First-principles data

Q: What does PBEsol+DMFT give for NiSiY (P-6m2, hexagonal)?
A: The largest local d moment surviving at long times in the paramagnet is 0.055 Bohr magnetons, the largest unscreened (instantaneous) d-shell local moment is 0.997 Bohr magnetons and the mass enhancement factor is 1.104.

Q: What does PBEsol+DMFT give for SrCa2LaNi (P4/mmm) (-0.75% biaxial strain in the (100) plane)?
A: The largest local d moment surviving at long times in the paramagnet is 0.015 Bohr magnetons, the largest unscreened (instantaneous) d-shell local moment is 0.923 Bohr magnetons and the mass enhancement factor is 1.022.

Q: What does GFN1-xTB (tight binding) give for ordered Sn0.375Si0.125Ge0.5 (Pm, monoclinic)?
A: The highest Γ-point phonon frequency of the simulation cell is 344.6 1/cm and the energy relative to the composition-weighted average of SnGe and SiGe in their Pmna forms is 7.964 meV atom⁻¹.

Q: What does PET-MAD-S 1.6 (machine-learned potential) give for Cu2PbSSeTe (P21, monoclinic) (remark: without LO-TO splitting)?
A: The highest phonon wavenumber at q = 0 (without LO–TO splitting) is 297 1/cm.

Task: estimate the PET-OMat-S+D3(BJ) (machine-learned potential) result for ordered Ga0.4Al0.6N (R3m, rhombohedral).
Answer: lowest Γ-point phonon frequency excluding acoustic modes (imaginary reported as negative) 108.4 1/cm, mean phonon thermal conductivity κph at a temperature of 300 K 118.8 W/(m K), 300 K lattice thermal conductivity (LTC) transverse to the c axis 148.7 W/(m K), lattice contribution to the c-axis thermal conductivity at room temperature 59.00 W/(m K) and orientation-averaged phonon thermal conductivity at room temperature for isotopically pure material 128.1 W/(m K)

Q: What does vdW-DF3-opt2 give for BiLiS (P21/m, monoclinic)?
A: The calculated VBM–CBM gap is 0.0 eV.

Task: estimate the SevenNet-l3i5 (machine-learned potential) result for AgSe2Y (C2/m, monoclinic) (-0.5% isotropic strain within the (010) plane).
Answer: strain energy per atom 0.296 meV atom⁻¹ and direction-averaged in-plane stress σip (positive for tension) -0.363 GPa

Q: What does DFT-r2SCAN give for γ-MgH2 (Pbcn) (started as Pca21)?
A: The bulk modulus K is 52 GPa.
Measurements on it find a bulk modulus of 44 GPa (295 K).

Task: estimate the r2SCAN+SOC result for ordered AlP0.2Sb0.8 (R3m, rhombohedral).
Answer: calculated VBM–CBM gap 0.5 eV

Q: What does SOGGA11 give for BeHSbSr (P3m1, trigonal) (+3% axial strain in the [0001] direction)?
A: The strain energy per atom is 3.464 meV atom⁻¹ and the σ (uniaxial, tension positive) is 1.884 GPa.

Task: estimate the HISS result for InMgPt (F-43m, cubic).
Answer: density of states N(E) averaged over approximately EF ± 0.4 eV 0.362 states/eV per atom

Task: estimate the rVV10 result for Mo3NbS8 (R3m, rhombohedral) (remark: doubtful: the cell and its end members may not have kept one structure).
Answer: energy relative to the composition-weighted average of MoS2 and NbS2 in their R3m forms -1.304 meV atom⁻¹

Q: What does mBEEF give for CoMo3Rh2 (P-6m2, hexagonal) (at 2 GPa)?
A: The total magnetic moment per atom is 0.1 μB per atom.

Q: What does DFT-HSE06 give for Ga5IrLa (P4/mmm, tetragonal)?
A: The density of states N(E) averaged over approximately EF ± 0.2 eV is 0.274 states/eV per atom, the modulus of rigidity (Hill average) is 58.54 GPa, the isotropic Young's modulus in the Voigt–Reuss–Hill (VRH) scheme is 145.0 GPa, the c11 is 187.5 GPa, the c12 is 36.63 GPa and the c13 is 51.99 GPa.

Task: estimate the DFT-r2SCAN result for LiNaS4V2 (P-3m1, trigonal).
Answer: enthalpy of formation -1.3 eV per atom

Q: What does SOGGA give for FeInIrZr (F-43m, cubic)?
A: The density of states N(E) averaged over approximately EF ± 0.2 eV is 0.250 states/eV per atom and the average vF is 2.415 10⁵ m/s.